Simulation summary

HfFe₂Al [Fm-3m] was studied in GGA-PBEsol, where its V/N equals 13.2 A^3/atom.
Within AM05, Zr₃InN [Pm-3m] (under uniaxial strain of -3% in the [001] direction) is found to have a V/N of 17.9 A^3/atom.
VFePdNi [P2/m] was studied in SevenNet-0 (machine-learned potential), where its V/N equals 12.7 A^3/atom.
ScZrP₂ [R-3m] was studied in r²SCAN, where its V/N equals 18.6 A^3/atom.
cubic Hf₃N₄ (under biaxial strain of -3% in the (110) plane) was studied in rMS-RPBEl, where its V/N equals 10.3 A^3/atom. Experiment gives unstrained Hf3N4 (I-43d) a volume of 10.75 Å³/atom (diffraction).
LiO₃ [Imm2] was studied in vdW-DF-cx, where its V/N equals 9.5 A^3/atom. In experiments on it, the volume is 9.78 Å³/atom (diffraction).
Within PET-OMat-S (machine-learned potential), Pd₃Pt₃Si₈ [P2/m] is found to have a V/N of 16.2 A^3/atom.
PtCo₅Al₆ [Cmmm] (at 8 GPa) was studied in EAM (force field), where its V/N equals 12.6 A^3/atom.
Mg₂Mn₂S₃Se [R-3m] was studied in GGA-PBEsol (remark: not the ground state), where its V/N equals 17.4 A^3/atom.
Within HSE06+D3, AlSe2 [P-1] is found to have a V/N of 26.9 A^3/atom.
Within r²SCAN, WC-type ZrTe (under uniaxial strain of +3% in the [1-100] direction) is found to have a V/N of 24.6 A^3/atom. As measured, unstrained ZrTe (P-6m2) has a volume of 23.68 Å³/atom (diffraction).
Within PET-OMAD-S (machine-learned potential), AgZnGaS₃ [Cm] (under biaxial strain of +1% in the (001) plane) is found to have a V/N of 20.6 A^3/atom.
Within r²SCAN+SOC, Y₂TaNbSn₂ [P-4m2] is found to have a V/N of 23.9 A^3/atom.
Ti₅Al [Cmmm] (under biaxial strain of -1.6% in the (001) plane) was studied in PET-MAD-S 1.6 (machine-learned potential), where its V/N equals 16.7 A^3/atom.
ZrTi₂Nb₆ [C2/m] was studied in GGA-PBEsol, where its V/N equals 17.7 A^3/atom.
Ga3Al2N4P [Cm] was studied in SevenNet-0 (machine-learned potential), where its V/N equals 12.8 A^3/atom.
CuAuNiSn₂ [P3m1] was studied in MACE-MPA-0 (machine-learned potential), where its V/N equals 18.1 A^3/atom.
MgSe [R3m] was studied in SevenNet-0 (machine-learned potential), where its V/N equals 27.0 A^3/atom.
Ni₂Cu₂InSn [P-6m2] was studied in PET-OMat-S (machine-learned potential), where its V/N equals 14.7 A^3/atom.
Within optPBE-vdW, Ba₃SrCu₄O₈ [Cm] (under biaxial strain of +3% in the (010) plane) is found to have a V/N of 17.1 A^3/atom.
Cr₃Pb₃STe₅ [Cm] was studied in r²SCAN, where its V/N equals 28.0 A^3/atom.
Within GGA-PBEsol, RbPdAu₃C₆N₆ [P312] is found to have a V/N of 19.0 A^3/atom.
Within GGA-PBEsol, HfMnGaC [P-6m2] (spins ferromagnetic) is found to have a V/N of 13.2 A^3/atom.
CCl₃F₃Ge [C2/m] was studied in SevenNet-l3i5+D3(BJ) (machine-learned potential), where its V/N equals 22.0 A^3/atom.
Within CHGNet 0.3.0 (machine-learned potential), Zr₂Si [I4/mcm] (under uniaxial strain of +1.2% in the [110] direction) is found to have a V/N of 19.7 A^3/atom. When unstrained Zr2Si (I4/mcm) is measured, the volume is 19.29 Å³/atom (diffraction).
Rh₂Pt₅ [C2/m] (under uniaxial strain of -1% in the [100] direction) was studied in GGA-PBEsol, where its V/N equals 14.5 A^3/atom.
In₂Al₂P₃Sb [R3m] (under biaxial strain of -2% in the (11-20) plane) was studied in MACE-MPA-0 (machine-learned potential), where its V/N equals 24.8 A^3/atom.
Within r²SCAN, C15 UIr₂ (remark: doubtful) is found to have a V/N of 17.8 A^3/atom. Measurements on it find a volume of 17.64 Å³/atom (diffraction).
Nd₂CuO₄ [I4/mmm] (at 3 GPa) was studied in PET-OMat-S (machine-learned potential), where its V/N equals 13.6 A^3/atom. Measurements on Nd2CuO4 (I4/mmm) at ambient pressure find a volume of 13.53 Å³/atom (diffraction).
Within N12, ordered Zr₀.₅Ti₀.₅Co [Fm-3m] is found to have a V/N of 14.2 A^3/atom.
PuF₃ [P6₃/mmc] (under uniaxial strain of +0.8% in the [11-20] direction) was studied in GGA-PBEsol, where its V/N equals 12.8 A^3/atom.
Within GGA-PBEsol, Cd₃ZnS₃Te [Amm2] is found to have a V/N of 20.8 A^3/atom.